Calculations on V substituting for Ti in Zr2TiGeO8 (C222) (1 in 4) with HSE (remark: doubtful) yield a computed largest spacing between adjacent energy levels near the Fermi level of 3.434 eV. With HSE, we obtain for an Al atom occupying a Ga lattice site in copper gallium oxide (CuGaO₂) (Pna2₁, orthorhombic) (on 1 of 8 sublattice sites) a computed largest spacing between adjacent energy levels near the Fermi level of 1.221 eV and a computed ε(lowest unoccupied) − ε(highest occupied) of 1.221 eV. Measurements on undoped CuGaO2 (Pna21) find a band gap of 1.47 eV (powder, diffuse reflectance absorption edge). With SCAN+rVV10, we obtain for Ga₅NbSe₉ (P1, triclinic) (middle pair) a computed largest spacing between adjacent energy levels near the Fermi level of 0.690 eV and a computed ε(lowest unoccupied) − ε(highest occupied) of 0.690 eV. With HISS, we obtain for GaInCdO₄ (Cm, monoclinic) a computed largest spacing between adjacent energy levels near the Fermi level of 3.153 eV and a computed ε(lowest unoccupied) − ε(highest occupied) of 3.153 eV. Calculations on a Ga atom occupying an Al lattice site in AlB₂P₃ (Pmm2, orthorhombic) (on 1 of 8 sublattice sites) with r²SCANh (remark: doubtful: the cell isn't fully relaxed) yield a computed largest spacing between adjacent energy levels near the Fermi level of 1.214 eV and a computed ε(lowest unoccupied) − ε(highest occupied) of 1.214 eV. Calculations on an O atom occupying a N lattice site in AlScY₂N₄ (I-4, tetragonal) (O doping level: 6.25%) with HSE (remark: doubtful: the moment doesn't fit the electron count, so bands are partly filled on this k-mesh) yield a computed largest spacing between adjacent energy levels near the Fermi level of 2.968 eV, a computed ε(lowest unoccupied) − ε(highest occupied) of 0.000 eV, a total magnetization of the cell of 0.750 μB and a highest spin moment of any atom of 0.033 μB. Calculations on LiHg2AlSe4 (I-4) with HSE yield a computed largest spacing between adjacent energy levels near the Fermi level of 1.933 eV and a computed ε(lowest unoccupied) − ε(highest occupied) of 1.933 eV. Calculations on Te substituting for I (next to 2 In, 1 Na and 3 Rb) in Rb2NaInI4 (P2/m) (1 in 16) with r²SCAN0 yield a computed largest spacing between adjacent energy levels near the Fermi level of 2.281 eV, a total magnetization of the cell of 1 μB and a highest spin moment of any atom of 0.276 μB. With HSE, we obtain for a neutral O vacancy (site 3 of 3) in a sheet of MnTeMoO6 (36-atom cell) a computed largest spacing between adjacent energy levels near the Fermi level of 2.158 eV, a computed ε(lowest unoccupied) − ε(highest occupied) of 2.158 eV, a total magnetization of the cell of 20 μB and a highest spin moment of any atom of 4.433 μB. Calculations on Cd₃BeS₄ (I-42m, tetragonal) with HSE yield a computed largest spacing between adjacent energy levels near the Fermi level of 2.705 eV and a computed ε(lowest unoccupied) − ε(highest occupied) of 2.705 eV. With r²SCAN0, we obtain for a Bi atom occupying a vanadium lattice site (site 3 of 3) in V₃Ba₂O₉ (P2₁, monoclinic) (on 1 of 6 sublattice sites) a computed largest spacing between adjacent energy levels near the Fermi level of 3.263 eV, a computed ε(lowest unoccupied) − ε(highest occupied) of 3.263 eV, a total magnetization of the cell of 0.000 μB and a highest spin moment of any atom of 0.000 μB. Calculations on Ag₂BC₁₁F₁₀ (Cm, monoclinic) (distant dopant pair) with HSE06+D3(BJ) yield a computed largest spacing between adjacent energy levels near the Fermi level of 2.052 eV, a computed ε(lowest unoccupied) − ε(highest occupied) of 1.020 eV, a total magnetization of the cell of 2 μB and a highest spin moment of any atom of 0.196 μB.